Computed values

| compound | space group | system | measured | method | remark | result |
|---|---|---|---|---|---|---|
| Al$_{2}$SeS | P-6m2 | - | - | PET-OMAD-S+D3(BJ) (machine-learned potential) | without LO-TO splitting | top zone-centre optical mode 468 cm^-1 |
| Cd$_{2}$Hg$_{2}$SeTe$_{3}$ | Pmmm | - | - | DFT (r2SCAN) | - | formation energy from the elements -0.2 eV/atom |
| ZrTi4N5 | R-3m | - | - | DFT (PBE) | - | unit-cell edge length a 3.057 Å; lattice constant c 37.45 Å; calculated density 5.797 g/cm3; mean NN distance 2.148 Å; shortest center-to-vertex distance in the Zr coordination polyhedron 2.256 Å; largest Zr–ligand distance in the first coordination shell 2.256 Å |
| CoRuSi$_{4}$ | R-3m | at 5 GPa | - | DFT (r2SCAN) | - | unit-cell edge length a 3.684 Å; lattice constant c 20.41 Å; calculated density 5.657 g/cm3; mean NN distance 2.285 Å; shortest center-to-vertex distance in the Co coordination polyhedron 2.231 Å; largest Co–ligand distance in the first coordination shell 2.295 Å |
| InBNAs | R3m | on the lattice of GaBNAs | - | PET-MAD-S 1.6 (machine-learned potential) | without LO-TO splitting | top zone-centre optical mode 1075 cm^-1 |
| ZrSnO$_{3}$ | Pm-3m | - | - | RPBE | - | volume per atom 15 Å^3/atom |
| spinel Sn$_{3}$N$_{4}$ | Fd-3m | - | - | DFT (PBEsol) | - | volume per atom 13 Å^3/atom |
| NiAs-type CrTe | P6$_{3}$/mmc | -1% biaxial strain in the (0001) plane | unstrained CrTe (P63/mmc): volume = 21.31 Å³/atom (diffraction) | DFT (PBEsol) | - | volume per atom 21 Å^3/atom |
| C49 TiSi$_{2}$ | Cmcm | - | - | AM05 | - | electronic density of states near the Fermi level (within about 0.2 eV) 0.270 states/eV per atom |
| GaInP$_{2}$ | P3m1 | +3% shear strain between [11-20] and [1-100] | unstrained GaInP2 (alloy, F-43m): band gap = 1.9 eV (295 K) | GW (G0W0 from PBE) | - | calculated minimum vertical band gap 1.280 eV |
| NiCoSi$_{4}$ | R-3m | -2.4% uniaxial strain along [0001] | - | DFT (PBE) | - | unit-cell edge length a 3.826 Å; lattice constant c 36.51 Å; calculated density 4.951 g/cm3; mean NN distance 2.282 Å; shortest center-to-vertex distance in the Co coordination polyhedron 2.236 Å; largest Co–ligand distance in the first coordination shell 2.338 Å |
| Fe$_{2}$OSe | P4/mmm | - | - | hybrid DFT (HSE06) | not the ground state | net magnetization 2.0 μB/atom |
| FeI$_{2}$ | - | nanosheet, +1% biaxial strain in its plane | - | MACE-MPA-0 (machine-learned potential) | not the ground state | ΔE vs. the undeformed cell 1.143 meV per atom; average in-plane stress σ$_{2D}$ (+ tensile, − compressive) 0.378 N/m |
| PtNbTe$_{4}$ | P2/m | - | - | PBE+D3(BJ) | - | electronic density of states near the Fermi level (within about 0.2 eV) 0.655 states/eV per atom |
| AgI | Fm-3m | - | AgI (iodyrite, P63mc): density = 5.68 g/cm³ | DFT (PBEsol) | - | calculated density 7.269 g/cm3; mean NN distance 2.993 Å; unit-cell edge length a 5.986 Å; mean I-site bond distance (CN = 6) 2.993 Å |
| CdSiO$_{3}$ | R32 | - | CdSiO3 (P21/c): volume = 12.62 Å³/atom (293 K, diffraction) | SevenNet-l3i5 (machine-learned potential) | - | volume per atom 11 Å^3/atom |